Simulation summary

At the DFT (PBE) level, the (110) surface of rock-salt BaS in Fm-3m (6.8 Å film) shows a CBM depth below vacuum of 2.3 eV. As measured, BaS (cubic, Fm-3m) has an electron affinity of 0.84 eV (800 K).
According to SCAN, a (100)-oriented surface of RbNaLi2O2 in Pmn2_1, No. 31 (5.2-Å-thick slab) (remark: doubtful: it includes the strain energy of another functional's geometry) has a γ_surf of 0.5 J/m².
At the DFT (PBEsol) level, the neutral O_i defect in L12 Fe3Ni in Pm-3m, No. 221 (32 atoms/cell) (remark: doubtful) shows a total magnetization of the cell of 47.94 μ_B and a largest local magnetic moment (spin contribution) of 2.038 μ_B.
According to HSE06@PBE, a (010)-oriented surface of Pb3SSeTe in Imm2, No. 44 (6.3-Å-thick slab) has an E_vac − E_VBM of 4.8 eV.
At the DFT (PBE) level, a (10-10)-oriented surface of VTaC2 in R-3m, No. 166 (3.6-Å-thick slab) shows a work function φ of 3.9 eV.
According to PET-OMat-S (machine-learned potential), In2Ga2AlP5 in Imm2, No. 44 has a formation energy from the elements of -0.4 eV/atom.
At the HSE06 hybrid DFT level, a two-dimensional crystal of matlockite-type SrFI (N = 2 layers) shows a CBM depth below vacuum of 1.8 eV.
According to DFT (PBEsol), the Ag_Pb defect in rocksalt lead(II) telluride (substitution level 1/16) (remark: doubtful) has an energy of substitution of 1.3 eV.
According to PBE+D3(BJ), the neutral Va_S defect in platinum(IV) sulfide (PtS2) in P-3m1, No. 164 (27 atoms/cell) has a mean radial shift ⟨Δr⟩ of the defect's first neighbours (negative if inward) of -0.011 Å and a greatest distance moved by any host atom of 0.066 Å.
According to SCAN, Sn4S5Se3 in Cm, No. 8 has a calculated max. energy gap near E_F of 0.746 eV and a calculated occupied-unoccupied gap of 0.746 eV. Experiment gives SnS1.25Se0.75 (alloy, P-3m1) an optical gap of 1.71 eV (300 K, piezoreflectance).
At the revTPSS level, the Au_Ni defect (next to 12 Ni) in Ni7Pt in Fm-3m, No. 225 (Au doping level: 14.3%) shows a density of states N(E) averaged over approximately E_F ± 0.4 eV of 1.347 states/eV per atom, a DOS spin polarization near E_F of -60.47 %, a total magnetization of the cell of 3.964 μ_B and a largest local magnetic moment (spin contribution) of 0.616 μ_B.
According to DFT (PBE), MgCdZn6O8 in Pm, No. 6 has a formation energy from the elements of -1.5 eV/atom.
At the HSE06 hybrid DFT level, β-trisilicon tetranitride shows a calculated VBM–CBM gap of 5.8 eV. Experiment gives Si3N4 (amorphous) a band gap of 5.0 eV (298 K).
At the r2SCAN meta-GGA level, the neutral O_i defect in Ga2Al2N2AsP in P2, No. 3 (32 atoms/cell) shows a greatest distance moved by any host atom of 0.707 Å.
According to DFT (PBEsol), a (010)-oriented surface of β-gold monoselenide in C2/m, No. 12 (7.5-Å-thick slab) has a work function φ of 5.2 eV.
At the r2SCAN meta-GGA level, a two-dimensional crystal of HfTeS shows a lattice parameter a of 3.787 Å, a mean nearest-neighbor separation of 2.654 Å, a geometric thickness (center to center of the outermost atoms) of 3.747 Å, a mean interatomic distance between sulfur and its 3 nearest neighbouring atoms of 2.552 Å and a mean interatomic distance between tellurium and its 3 nearest neighbouring atoms of 2.880 Å.